AlRhU (P-62m, no. 189), uniaxially strained by +0.75% along [0001] by HISS -> calculated band gap 0.00 eV; vs observed: unstrained AlRhU (P-62m): band gap = 0 eV (a metal, no gap)
GaIn2SbN4 (Amm2, no. 38) by hybrid DFT (HSE06) -> calculated band gap 0.00 eV
TaMo2TiS8 (P-6m2, no. 187), uniaxially strained by +0.8% along [1-100] by r²SCAN+D3(BJ) -> calculated band gap 0.00 eV
In3GeN (Pm-3m, no. 221), at p = 12 GPa by DFT-LDA -> calculated band gap 0.00 eV
C14H14N4O6 (P-1, no. 2), at p = 1.5 GPa by TASK -> calculated band gap 2.44 eV
BiRbS2 (R3m, no. 160) by DD-RSH-CAM -> calculated band gap 2.21 eV; vs observed: BiRbS2 (R-3m): band gap = 1.36 eV (300 K, thermal gap)
C18H14O2Se2 (P-1), on the lattice of C18H14O2S2 by sX-LDA -> calculated band gap 0.82 eV
BiCo2MgO6 (R3, no. 146), at p = 16 GPa by TM -> calculated band gap 0.00 eV
ordered Hf0.5Zr0.5S1.25Se0.75 (Pm, no. 6), [100], [010] shear strain component = +4.5% by rMGGAC -> calculated band gap 0.97 eV
CuZr2As2 (P6_3/mmc, no. 194) by hybrid DFT (HSE06) -> calculated band gap 0.00 eV
In4AgPt2 (R-3m, no. 166), lattice fixed to that of Ni2AgIn4 by DFT (PBEsol) -> calculated band gap 0.00 eV
Ba2LuInAu2Te6 (C2/m) by hybrid DFT (HSE06) -> calculated band gap 0.42 eV
TaIrCu4 (F-43m) by rSCAN -> calculated band gap 0.00 eV
HfMg2GeO6 (R3, no. 146), uniaxially strained by +3.6% along [0001] by MN12-SX -> calculated band gap 5.65 eV
ZnPb2S2Se (Cmc2_1, no. 36) by r²SCANh -> calculated band gap 1.68 eV
zinc antimonate (ZnSb2O6) (C2/m, no. 12) by hybrid DFT (HSE06) -> calculated band gap 2.57 eV; vs observed: ZnSb2O6 (P42/mnm): band gap = 3.31 eV (single crystal, 295 K, UV-vis absorption edge)